ScGeNO₂ (Imma, #74) | BLYP | hole mass (harmonic mean over directions): 0.696 m_e
CuAu-ordered CuAlSe2 (P-4m2), +1.6% uniaxial strain along [110] | PET-MAD-S 1.6+D3(BJ) (machine-learned potential) | energy relative to the unstrained cell: 0.630 meV/atom | uniaxial stress, positive in tension: 0.620 GPa
LiBa₂AgSb₂ (P6̄m2, #187) | DFT-r2SCAN | calculated band gap: 0.64 eV
InGa₄As₄Sb (Imm2, #44) | SCAN (remark: doubtful: it includes the strain energy of another functional's geometry) | energy of formation: -0.29 eV/atom
AgAlO₂ (silver aluminium oxide) (P6₃/mmc, #194), +3.38% shear strain between [11-20] and [0001] | DFT-r2SCAN | mean distance to the nearest neighbour: 1.965 Å | shortest distance from Ag to its first shell of neighbours: 2.111 Å | longest distance from Ag to its first shell of neighbours: 2.111 Å
Al2SeSTe (Cc) | DFT-PBEsol | elastic Debye temperature: 247.1 K
Hf₂RuPd (Fm3̄m, #225) | r²SCAN-L | volume: 17.6 Å³/atom
CaSb2S3O (Cm), on the lattice of CaIn2S3O | DFT-PBEsol (remark: doubtful) | mean electronic relative permittivity: 10.13 | long-wavelength refractive index (mean over directions): 3.183
Mg₂Al₂Se₃Te₂ (P3̄m1, #164) | r²SCAN+D3(BJ) | energy of formation: -1.05 eV/atom
WGe5C6 (C222), at 12 GPa | DFT-r2SCAN | density of states within about 0.4 eV of the Fermi level: 0.309 states/eV per atom
Al₄Se₃SCl₄ (P3m1, #156) | HSE06+D3 | volume: 26.0 Å³/atom
KLaGeF₆ (P3, #143) | DFT-r2SCAN | bulk modulus: 41 GPa
FeSi (iron monosilicide) (Pm3̄m, #221) | GW (G₀W₀@PBEsol) | calculated band gap: 0.00 eV; vs experiment: FeSi (cubic B20, P213): band gap = 0.07 eV (single crystal, infrared reflectivity)
ScInOSe₂ (P4/nmm, #129) | MS1 | density of states within about 0.2 eV of the Fermi level: 0.292 states/eV per atom
Li2Nb2Se3S (P3m1) | MACE-MPA-0 (machine-learned potential) | bulk modulus: 69 GPa
CsScS₂ (P6₃/mmc, #194) | DFT-PBEsol (remark: without LO-TO splitting) | top optical phonon: 356 cm-1
HfZrSnSe6 (R3) | rVV10 | volume: 26.5 Å³/atom
Hg2Mg4SeTe5 (P3m1), +1.6% uniaxial strain along [11-20] | PET-OMat-S (machine-learned potential) | volume: 34.4 Å³/atom
Mo₄Se₅STe₂ (P1, #1) | HSE06+D3(BJ) | volume: 19.7 Å³/atom
ordered Sn₀.₅Ge₀.₅ (Imm2, #44) | PET-MAD-S 1.6+D3(BJ) (machine-learned potential) | lowest optical phonon at the zone centre (negative if imaginary): 46.54 cm⁻¹
Rb₄HCl₃ (Cmmm, #65), at 4 GPa | DFT (LDA) | volume: 27.0 Å³/atom
Ge₄SSeTe₂ (R3̄m, #166) | DFT (LDA) (remark: doubtful: the gap is so narrow that the bands may be crossed or inverted) | calculated band gap: 0.05 eV
NbIrPb (F-43m) | PBEsol on HSE06 bands + SOC | electron mobility at 300 K (mean over directions): 403.9 cm²/(V s) | hole mobility at 300 K (mean over directions): 95.80 cm²/(V s)
Ag2CdSnS4 (I-42m) | DFT-HSE06 | volume: 24.8 Å³/atom